At the PET-MAD-S 1.6 (machine-learned potential) level, Ti2NbCu6 [P6/mmm] shows a lowest optical phonon at the zone centre (negative if imaginary) of 16.92 cm⁻¹. At the MACE-MPA-0 (machine-learned potential) level, Hf3NbCN3 [Amm2] shows a lowest optical phonon at the zone centre (negative if imaginary) of 70.86 cm⁻¹. According to MACE-MPA-0 (machine-learned potential), Y4AsP2Te [Cmmm] has a lowest optical phonon at the zone centre (negative if imaginary) of 80.20 cm⁻¹. According to PET-MAD-S 1.6 (machine-learned potential), Zn2Ge [Fm-3m] (on the lattice of Zn2Si) has a lowest optical phonon at the zone centre (negative if imaginary) of 147.7 cm⁻¹. According to PBEsol, NaLiS [F-43m] has a lowest optical phonon at the zone centre (negative if imaginary) of 241.8 cm⁻¹, a mean electronic relative permittivity of 3.697, a long-wavelength refractive index (mean over directions) of 1.923 and a birefringence (extraordinary less ordinary index) of 0.000. According to rVV10, Ni2Te [Cmcm] (+1.5% biaxial strain in the (010) plane) has a lowest optical phonon at the zone centre (negative if imaginary) of 72.56 cm⁻¹. At the PET-MAD-S 1.6 (machine-learned potential) level, tungsten diphosphide (WP2) [C2/m] (-3% uniaxial strain along [100]) shows a lowest optical phonon at the zone centre (negative if imaginary) of 123.1 cm⁻¹. At the PBEsol level, RbCd4P2As [R-3m] (+0.5% biaxial strain in the (0001) plane) shows a lowest optical phonon at the zone centre (negative if imaginary) of 34.83 cm⁻¹. At the PBEsol level, CsAgO2 [C2/c] shows a lowest optical phonon at the zone centre (negative if imaginary) of 49.29 cm⁻¹, a mean electronic relative permittivity of 3.867 and a long-wavelength refractive index (mean over directions) of 1.966. At the vdW-DF2 level, VPdAl2 [P4/mmm] shows a lowest optical phonon at the zone centre (negative if imaginary) of 124.2 cm⁻¹. At the r2SCAN level, anatase (titanium(IV) oxide) (+1% uniaxial strain along [110]) shows a lowest optical phonon at the zone centre (negative if imaginary) of 145.7 cm⁻¹, a mean lattice thermal conductivity at 300 K of 11.45 W/(m K), a lattice thermal conductivity across the c axis at 300 K of 13.64 W/(m K), a lattice thermal conductivity along the c axis at 300 K of 7.074 W/(m K) and a mean lattice thermal conductivity at 300 K with a single isotope of each element of 11.49 W/(m K). As measured, TiO2 (I41/amd) has a thermal conductivity of 13.9 W/(m K) (film, 345 nm, in the basal plane, 295 K, beam-offset time-domain thermoreflectance) and a thermal conductivity of 4.3 W/(m K) (film, 345 nm, along c, 295 K, time-domain thermoreflectance). As measured, TiO2 (anatase, I41/amd) has a thermal conductivity of 5.7 W/(m K) (300 nm polycrystalline sputtered film, through-thickness, electrical conductivity below 3 S/m, pulsed light heating thermoreflectance). According to HSE06, Sr2H2O2ClBr [P3m1] has a lowest optical phonon at the zone centre (negative if imaginary) of 39.49 cm⁻¹.